Simulation summary

Compound  Space group  Theory  Remark  Enthalpy of formation [eV per atom]  expt.
orthorhombic GaAl  Cmmm  PBEsol  -  0.05  -
Si3C2Ge  I-4m2  PET-OMat-S (machine-learned potential)  -  0.16  -
trigonal Nb2SnO6  P-3m1  SevenNet-0 (machine-learned potential)  -  -2.14  -
rhombohedral RuCoSi4  R-3m  PBE  doubtful: it includes the strain energy of another functional's geometry  -0.36  -
tetragonal K2CaH2Cl2  P4/mmm  MS2  doubtful: it includes the strain energy of another functional's geometry  -1.36  -
hexagonal BaAlPO3F2  P-62c  revPBE  doubtful: it includes the strain energy of another functional's geometry  -2.30  -
alpha-molybdenum disilicide  -  PBE  -  -0.49  formation enthalpy = -132 kJ/mol (298 K, Knudsen effusion)
Pb2NbSnO6  I4mm  PBEsol  -  -1.76  -
monoclinic GaSn2  P2  PBEsol  -  0.01  -
tetragonal Sc4YN5  I4/mmm  r2SCAN  -  -2.10  -
CsRbPb2I6  P4/mmm  PBE  doubtful: it includes the strain energy of another functional's geometry  -1.10  -
tetragonal TiTaCo6  P4/mmm  PBE  -  -0.24  -
VSi3C4  P3m1  MACE-MPA-0 (machine-learned potential)  -  -0.15  -
stishovite (silica)  -  PBEsol  -  -2.79  formation enthalpy = -874.4 kJ/mol (stishovite, 298 K)
monoclinic InBAl2N4  Cm  PBEsol  -  -0.78  -
ScSbSeTe2  Imm2  PBE  -  -0.46  -
orthorhombic Gd2Pt3Pd4In16  Cmmm  PBE+U  -  -0.48  -
orthorhombic MgZnF4  Cmmm  PBE  -  -2.92  -
hexagonal Ti4AlC3  P6_3/mmc  PBE  -  -0.84  -
trigonal Al6N5As  P3m1  SevenNet-0 (machine-learned potential)  doubtful: it relaxed to a cell whose proportions differ from the given one's by over 8%  -1.13  -
tetragonal SnCuPF  P4/mmm  r2SCAN  -  -0.72  -
trigonal In3GaSe4  P3m1  LDA  -  -0.49  -
trigonal HfTi5N6  P-31m  PBE  -  -1.44  -
tetragonal Sr2ZrSnO6  I4/m  rev-vdW-DF2  doubtful: it includes the strain energy of another functional's geometry  -3.01  -
trigonal MgCuZn2O4  P3m1  PBEsol  -  -1.51  -
sulvanite-type copper niobium sulfide  -  MACE-MPA-0 (machine-learned potential)  -  -0.61  -
Y2Al3BN6  P3m1  MACE-MPA-0 (machine-learned potential)  -  -0.98  -
orthorhombic MnPdCoNi5  Pmm2  MACE-MPA-0 (machine-learned potential)  -  -0.01  -
orthorhombic ZrHfSiGe  Pmmm  PBEsol  -  -0.59  -
trigonal CaCd2PSb  P3m1  PBEsol  -  -0.48  -
La4Ti3O12  R-3  TPSS  doubtful: it includes the strain energy of another functional's geometry  -3.42  -
tetragonal Ba2ZrTiO6  P4/mmm  PBEsol  -  -3.29  -